| formula | symmetry | method | atomic volume [A^3/atom] | observed |
|---|---|---|---|---|
| La3 O6 Sc1 | R3 | PBEsol | 15.4 | - |
| Cu4 Ni1 | C2/m | MEAM (force field) | 11.6 | - |
| arsenic selenide (As2Se3) | P21/c | PBE+D3(BJ) | 23.9 | volume = 25.93 Å³/atom (diffraction) |
| C1 N2 Nb2 Zr1 | I4/mmm | PBEsol | 11.2 | - |
| Mo2 Si6 Ti1 | C222 | PET-MAD-S 1.6 (machine-learned potential) | 13.4 | - |
| Al1 Ga1 O6 Y2 | R-3 | PBE | 10.9 | - |
| InGa4As5 | R3m | PBEsol | 23.7 | - |
| niobium phosphide (NbP) | I41md | PBE | 16.1 | - |